zircon lutetium vanadate, In incorporated on the vanadium sublattice (In_{V}), 1-in-6 replacement
functional: HSE06
remark: doubtful: a hybrid seldom loses a moment, so this one has probably kept a false state from its start
calculated widest gap near the Fermi level: 3.737 eV
calculated gap between filled and empty levels: 0.000 eV
net spin moment of the cell: 0.000 μB
largest spin moment on one atom: 0.068 μB
measured: undoped LuVO4 (I41/amd): band gap 3.87 eV (luminescence excitation spectra)